Experiment gives WSSe (R3m) an optical gap of 1.84 eV (film, 1 layer, photoluminescence band centre). With GFN1-xTB (tight binding), we obtain for Te substituting for S in WSSe (space group R3m) (1 in 12) a calculated width of the largest electronic gap close to E_F of 1.338 eV and a calculated electronic gap between occupied and empty levels of 1.338 eV.
Experimentally, KTa0.5Nb0.5O3 (alloy) has a band gap of 3.6 eV. With DFT-HSE06, we obtain for K2TaNbO6 (space group P4/mmm) a calculated width of the largest electronic gap close to E_F of 2.808 eV and a calculated electronic gap between occupied and empty levels of 2.808 eV.
Experimentally, InAs (wurtzite, P63mc) has a band gap of 0.44 eV (nanostructure, 300 K, polarized photocurrent spectroscopy). With DFT-HSE06, we obtain for neutral O in an interstitial position in 2H-indium arsenide (simulation box of 36 atoms) a calculated width of the largest electronic gap close to E_F of 0.725 eV and a calculated electronic gap between occupied and empty levels of 0.725 eV.
Measurements on MgZn2O3 (alloy, P63mc) find a band gap of 3.99 eV (film, optical transmission). Calculations on a neutral O vacancy (site 5 of 6) in MgZn2O3 (space group P3m1) (36-atom cell) with HSE06@PBE yield a calculated width of the largest electronic gap close to E_F of 2.719 eV and a calculated electronic gap between occupied and empty levels of 2.719 eV.
Calculations on a neutral missing Zr atom in ordered Zr0.5Ti0.5S2 (space group P2_1/m) (simulation box of 24 atoms) with DFT (LDA) yield a calculated width of the largest electronic gap close to E_F of 0.551 eV and a calculated electronic gap between occupied and empty levels of 0.551 eV.
Calculations on a neutral Zr-on-Sn antisite in Ba3ZrSn2O9 (space group P4/mmm) (simulation box of 30 atoms) with DFT-PBE yield a calculated width of the largest electronic gap close to E_F of 2.588 eV and a calculated electronic gap between occupied and empty levels of 2.588 eV.
When undoped ZrO2 (tetragonal, P42/nmc) is measured, the band gap is 5.8 eV. With HSE03, we obtain for a neutral Zr vacancy in ZrO2 (space group P42/nmc) (24-atom cell) a calculated width of the largest electronic gap close to E_F of 3.201 eV, a calculated electronic gap between occupied and empty levels of 1.569 eV and a max. atomic spin moment m_s of 0.749 μB.
Experiment gives undoped SiC (6H, P63mc) a band gap of 2.9 eV (298 K). Calculations on B substituting for C (site 1 of 3) in 6H-SiC (space group P63mc) (1 in 24) with DFT-PBE yield a calculated width of the largest electronic gap close to E_F of 1.411 eV and a calculated electronic gap between occupied and empty levels of 0.000 eV.